Computed values

| Crystal | Space group | Case | Functional | Remark | Result | experimental value |
|---|---|---|---|---|---|---|
| anticotunnite lithium sulphide | - | (100) biaxial strain, ε = -0.5% | PET-OMat-S (machine-learned potential) | - | cell volume per atom 14.3 Å3/atom | unstrained Li2S (Fm-3m): volume = 15.62 Å³/atom (diffraction) |
| calcium metaniobate | C2/m | (001) biaxial strain, ε = -0.5% | MACE-MPA-0 (machine-learned potential) | - | cell volume per atom 14.3 Å3/atom | unstrained CaNb2O6 (Pbcn): volume = 12.41 Å³/atom (diffraction) |
| Cs2CdSnCl6 | Fm-3m | - | WC | - | calculated E_gap 1.68 eV | - |
| Sc2HfVO | P4/mmm | - | HSE06 hybrid DFT | not the ground state; doubtful: it includes the strain energy of another functional's geometry | ΔHf -1.17 eV per atom | - |